Calculated properties

PBE predicts that CdHgSTe [P2] (ε_biax = -1.5% in the (100) plane) has a longest distance from Cd to its first shell of neighbours of 2.615 Å and a strain normal to the (100) plane of 1.400 %.

B3LYP predicts that AuBr6Cs2In [Fm-3m] (remark: doubtful: the k-mesh, or the interpolation on it, may be too coarse) has a calculated band gap of 0.6 eV.

PBE predicts that Cu3SSe2 [Cmcm] has a formation energy of -0.2 eV/atom.

PBE gives ScGaAl2O6 [R3] a hole mass (harmonic mean over directions) of 1.696 m_e.

LDA gives InO3Sc [R3c] an electron effective mass of 0.39 m_e.

revPBE+D3(BJ) gives a free-standing 2D crystal of AlAs2B an ionization potential of 4.9 eV.

PBEsol predicts that FePt3 [Cmmm] (ε_biax = +4.5% in the (001) plane) has a magnetic moment of 1.0 μB/atom. Measurements on unstrained FePt3 (disordered, Fm-3m) find a saturation moment per atom of 1 μB (disordered by plastic deformation, 24.9 at.% Fe).

r²SCAN predicts that N7Sc4Y3 [C2/m] (C2/m ordered phase, 43% dissimilar pairs) has a formation energy of -2.1 eV/atom.

PBE gives Ge3Si2Sn3 [P3m1] (ε_biax = -0.5% in the (11-20) plane) a density of states within about 0.2 eV of the Fermi level of 0.065 states/eV per atom.

LDA gives N2NbTi [Fd-3m] (remark: doubtful: it includes the strain energy of another functional's geometry) a formation energy of -1.8 eV/atom.

r2SCAN+D3(BJ) gives Cl2I2Ta [Immm] (+6.75% [010]/[100] shear strain) a mean distance to the nearest neighbour of 2.521 Å, a shortest distance from I to its first shell of neighbours of 2.751 Å and a longest distance from I to its first shell of neighbours of 2.900 Å.

PBE+D3(BJ) gives trigonal Se [P3221] (+2% uniaxial strain along [0001]) a mean transverse strain of -1.101 %.

PBE predicts that AlGaInP3 [P3m1] (ε_biax = -2% in the (0001) plane) has a calculated band gap of 1.1 eV.

PBE+D3(BJ) gives MoReS4 [P-6m2] (at 1.5 GPa) a change in volume of -2.504 %.

RPBE gives CoNi2Pt [Cmmm] a density of states within about 0.2 eV of the Fermi level of 1.328 states/eV per atom, a mean Fermi velocity of 2.560 10⁵ m/s, a spin polarisation near the Fermi level of -69.75 % and a largest spin moment on one atom of 1.897 μB.

HSE06@PBE gives a free-standing 2D crystal of GaIn3SSe3 (remark: doubtful) an electron affinity of 4.2 eV.

PBE gives WC-type molybdenum phosphide (ε_biax = +2.4% in the (0001) plane) a volume of 15 Å³/atom. In experiments on unstrained MoP (P-6m2), the volume is 14.35 Å³/atom (diffraction).

LAK gives AlInNSb [R3m] (at 4 GPa) (remark: doubtful) a mean Fermi velocity of 5.994 10⁵ m/s.

PET-OMAD-S+D3(BJ) (machine-learned potential) predicts that AlInN2 [P3m1] has an energy relative to the Pmn21 structure of 51.00 meV/atom.

SevenNet-0 (machine-learned potential) gives AlB4NSb4 [R3m] a volume of 17 Å³/atom.

PBEsol predicts that Co2LiO4 [Imma] (remark: not the ground state) has a density of 5.006 g/cm³, a mean distance to the nearest neighbour of 1.836 Å, a lattice constant a of 5.579 Å, a lattice constant b of 5.630 Å, a lattice constant c of 7.976 Å and a mean distance from the Co site to its first shell of neighbours of 1.851 Å.

PBEsol predicts that In [C2/m] has a calculated band gap of 0.0 eV. In experiments on In (I4/mmm), the band gap is 0 eV (a metal, no gap).

r²SCAN predicts that TaZn3 [Pm-3m] has a density of 10.63 g/cm³, a mean distance to the nearest neighbour of 2.751 Å, a lattice constant a of 3.890 Å and a mean distance from the Zn site to its 12 nearest neighbours of 2.751 Å.

PET-OMAD-S+D3(BJ) (machine-learned potential) gives Mg6O7Zn [R-3m] a volume of 9 Å³/atom.

PET-OMAD-S (machine-learned potential) gives Al2AsGaSb2 [P3m1] (ε_biax = +3% in the (10-10) plane) a lowest optical phonon at the zone centre (negative if imaginary) of 45.19 cm⁻¹.

revTPSS predicts that Si4V3Zr [Pm] (cell parameters taken from ZrTi3Si4) has a density of states within about 0.2 eV of the Fermi level of 0.841 states/eV per atom.

r²SCAN predicts that NbRu [P4/mmm] (+1.2% uniaxial strain parallel to [110]) has a density of states within about 0.2 eV of the Fermi level of 1.069 states/eV per atom and a mean Fermi velocity of 4.933 10⁵ m/s.

PBEsol gives F4MnNi [Cmmm] a formation energy of -1.9 eV/atom.

PBE gives silver [Im-3m] a mean Fermi velocity of 13.97 10⁵ m/s.

r²SCAN gives Bi2Ge2SeTe4 [Cm] a hole mass (harmonic mean over directions) of 0.105 m_e.

PBEsol predicts that VGe3 [Pm-3n] (+1.6% uniaxial strain along [111]) has a volume of 16 Å³/atom.

vdW-DF predicts that BaCuP [P63/mmc] (+0.5% uniaxial strain along [0001]) has a density of states within about 0.2 eV of the Fermi level of 0.073 states/eV per atom, an energy relative to the unstrained cell of 0.231 meV/atom and a uniaxial stress, positive in tension of 0.382 GPa.